Simulation summary

## LiI [Fm-3m], (110) surface, 17.0 Å film
PBE results
computed smallest direct gap: 3.791 eV
experiment: bulk LiI (Fm-3m): band gap 6.4 eV

## (1 1 0)-oriented anatase HfO2 surface [I4_1/amd], slab thickness = 4.2 Å
HSE06@PBE results
computed smallest direct gap: 4.522 eV
experiment: bulk HfO2 (phase not stated): smallest direct gap 5.9 eV

## Sn2GeSeTe2 [P3m1], (11-20) surface, 4.3 Å film
HSE06@PBE results
computed smallest direct gap: 1.615 eV

## monoclinic MoWTe4 [Cm], two-dimensional (2D) nanosheet, 1 layer thick
rev-vdW-DF2 results
computed smallest direct gap: 1.111 eV

## (11-20)-oriented rhombohedral HgCdSSe surface [R3m], slab thickness = 6.5 Å
HSE06 results
computed smallest direct gap: 1.940 eV

## monoclinic TiHfS4 [P2/m], two-dimensional (2D) nanosheet, 2-layer stack
optB88-vdW results
computed smallest direct gap: 0.376 eV

## alpha-SnS
optB88-vdW results
computed smallest direct gap: 1.171 eV
experiment: smallest direct gap 1.3 eV (alpha-SnS, orthorhombic Pnma, single crystal, 300 K, spectroscopic ellipsometry)

## (1 0 0)-oriented orthorhombic AlScPAs surface [Pmn2_1], slab thickness = 8.2 Å
PBEsol results
remark: doubtful: the cells may differ in a second way, such as a distortion that only some of them made, so their differences needn't come from the stated change
computed smallest direct gap: 0.899 eV